Calculated properties

## wurtzite GaP (P6_3mc)
PET-MAD-S 1.6+D3(BJ) (machine-learned potential) results
shear modulus (Hill average): 51.01 GPa
Young's modulus (Hill average): 126.9 GPa
elastic constant C11: 157.1 GPa
elastic constant C12: 53.00 GPa
elastic constant C13: 34.37 GPa
elastic constant C33: 184.6 GPa
measured: GaP (zincblende, F-43m): shear modulus = 58 GPa (isotropic polycrystal average), Young's modulus = 142.9 GPa (isotropic polycrystal average)

## B2 FeAl
EAM (force field) results
longitudinal speed of sound in a polycrystal: 5.062 km/s
transverse speed of sound in a polycrystal: 2.744 km/s
elastic Debye temperature: 383.3 K

## MoVN2 (P-6m2)
PBE results
density of states within about 0.2 eV of the Fermi level: 0.418 states/eV per atom
mean Fermi velocity: 3.576 10⁵ m/s

## MoNbCN (R3m), at 3 GPa
PBE results
volume: 10.8 Å³ per atom

## B2 NiAl (Pm-3m), -1.6% [001] uniaxial strain
PBE results
volume: 12.1 Å³ per atom
measured: unstrained NiAl (Pm-3m): volume = 11.96 Å³/atom (diffraction)

## BaSiN2 (R3m), cell parameters taken from PbSiN2
LDA results
calculated band gap: 0.30 eV
measured: unstrained BaSiN2 (Cmce): optical gap = 4.1 eV (roughly, at an unstated temperature)

## ordered Mg0.25Cd0.5Zn0.25S (P3m1), under biaxial strain of +1.5% in the (0001) plane
PBEsol results
volume: 23.2 Å³ per atom

## GaAl4PAs4 (R3m), +1% biaxial strain in the (0001) plane
HSEsol results
calculated smallest direct gap: 1.902 eV

## Bi2WO6 (Cmce)
PBEsol results
volume: 13.4 Å³ per atom
measured: Bi2WO6 (Pca21): volume = 13.53 Å³/atom (296 K, diffraction)

## ordered CdSe0.5Te0.5 (P-4m2), under biaxial strain of -2.4% in the (001) plane
PBEsol results
remark: without LO-TO splitting
top optical phonon: 171 cm⁻¹

## ordered Sn0.2Si0.3Ge0.5 (R3m), -4.5% [1-100] uniaxial strain
rev-vdW-DF2 results
density of states within about 0.2 eV of the Fermi level: 0.096 states/eV per atom

## ordered MgGe0.5Si0.5O3 (Cc), under +3% shear between [100] and [010]
SevenNet-0 (machine-learned potential) results
energy relative to the unstrained cell: 1.437 meV/atom
shear stress: 1.298 GPa

## Ba2AlTaO6 (P4/mmm), under biaxial strain of -2% in the (001) plane
PBEsol results
static permittivity: 43.7

## ordered Ge0.2Sn0.8C (R3m)
rev-vdW-DF2 results
volume: 15.5 Å³ per atom

## Li2BiPO6 (R3)
MACE-MPA-0 (machine-learned potential) results
volume: 10.8 Å³ per atom

## wurtzite ZnO (P6_3mc), +2% [11-20] uniaxial strain
PBE results
calculated smallest direct gap: 0.689 eV
measured: unstrained ZnO (P63mc): band gap = 3.2 eV (bulk)

## Sb2S3 (C2/m), under biaxial strain of -3% in the (001) plane
MACE-MPA-0+D3(BJ) (machine-learned potential) results
volume: 23.6 Å³ per atom
measured: unstrained Sb2S3 (Pnma): volume = 24.25 Å³/atom (173 K, diffraction)

## CdCoO2 (Pmc2_1), opposite spins on successive (001) layers
PBE results
net moment: 0.00 μB per atom

## AgBiCl4 (C2/m)
optB88-vdW results
volume: 26.6 Å³ per atom

## ordered LiTa0.5Nb0.5O3 (R3), -1.5% [0001] uniaxial strain
PBEsol results
calculated smallest direct gap: 3.557 eV

## TaGeSi (Fdd2)
optB88-vdW results
volume: 16.0 Å³ per atom

## GePbCSn (Pmm2)
PBE results
energy of formation: 0.79 eV per atom

## SmMn2Si2 (I4/mmm)
PBEsol results
net moment: 1.78 μB per atom

## GeSiO4 (P21/c)
HSE06@PBE results
calculated smallest direct gap: 4.964 eV

## Hf4SnO10 (C2/m)
LDA results
remark: doubtful
mean electron mass: 2.20 electron masses

## NiFe (C2/m), under biaxial strain of +1.5% in the (001) plane
PBEsol results
volume: 11.0 Å³ per atom
measured: unstrained NiFe (P4/mmm): volume = 11.49 Å³/atom (diffraction)

## La4Y2O9 (R3), under biaxial strain of +0.5% in the (0001) plane
PBEsol results
lowest optical phonon at the zone centre (negative if imaginary): 86.26 cm⁻¹

## Bi2FeAlO6 (R3), +1.2% [1-100] uniaxial strain
PBE results
remark: not the ground state
lattice constant c: 13.88 Å
density: 8.002 g/cm³
mean distance to the nearest neighbour: 2.001 Å
shortest distance from Bi to its first shell of neighbours: 2.259 Å
longest distance from Bi to its first shell of neighbours: 2.589 Å
mean transverse strain: -0.378 %

## SrZnO2 (Pnma)
r2SCAN results
mean electron mass: 0.34 electron masses

## HfNbS4, two-dimensional structure
PBE results
density of states within about 0.2 eV of the Fermi level: 0.410 states/eV per atom

## Ti3V2CN4 (R-3m)
GFN1-xTB (tight binding) results
shear modulus (Hill average): 113.0 GPa
Young's modulus (Hill average): 291.8 GPa
elastic constant C11: 397.9 GPa
elastic constant C12: 179.8 GPa
elastic constant C13: 145.4 GPa
elastic constant C33: 360.5 GPa

## PbHgTe2 (R-3m)
optB88-vdW results
lowest optical phonon at the zone centre (negative if imaginary): 36.32 cm⁻¹